Ag2NaPS4 (No. 121), silicon substitutional on phosphorus (Si_P), 1 out of 4 / r²SCAN / calculated largest E_g near the Fermi energy: 2.066 eV / calculated E_LUMO − E_HOMO: 0.000 eV
AlGaSc2N4 (No. 82) / EV93 / calculated largest E_g near the Fermi energy: 3.132 eV / calculated E_LUMO − E_HOMO: 3.132 eV
In2MnS2Se2 (No. 5) / HSE06 / calculated largest E_g near the Fermi energy: 2.002 eV / calculated E_LUMO − E_HOMO: 2.002 eV / max. atomic spin moment m_s: 4.455 Bohr magnetons
RbC3O3 (No. 12), neutral interstitial helium atom (He_i), 28-atom supercell / MN12-SX / calculated largest E_g near the Fermi energy: 2.373 eV / calculated E_LUMO − E_HOMO: 1.496 eV
TiKPSe5 (No. 2), neutral native potassium interstitial (K_i), 32-atom supercell / HSE06 (remark: doubtful: two programs disagree under PBEsol) / calculated largest E_g near the Fermi energy: 1.354 eV / total magnetization of the cell: 1 Bohr magnetons / max. atomic spin moment m_s: 0.497 Bohr magnetons
MgNa4Si2Se6 (No. 5), indium substitutional on silicon (In_Si), 1 out of 4 / HISS / calculated largest E_g near the Fermi energy: 2.400 eV / calculated E_LUMO − E_HOMO: 1.161 eV / total magnetization of the cell: 1 Bohr magnetons / max. atomic spin moment m_s: 0.131 Bohr magnetons [experiment: undoped MgNa4Si2Se6 (C2): band gap = 2.85 eV (UV-vis-NIR diffuse reflectance)]
ZnHg4Cd3S8 (No. 6), neutral vacancy on the sulfur sublattice (V_S) (site 4 of 8), 32-atom supercell / B3LYP / calculated largest E_g near the Fermi energy: 2.127 eV / calculated E_LUMO − E_HOMO: 2.127 eV
δ-GaSe / r²SCAN+rVV10 / calculated largest E_g near the Fermi energy: 1.419 eV / calculated E_LUMO − E_HOMO: 1.419 eV [experiment: GaSe (P63mc): band gap = 3.5 eV (film, 1 layer, 77 K, scanning tunnelling spectroscopy)]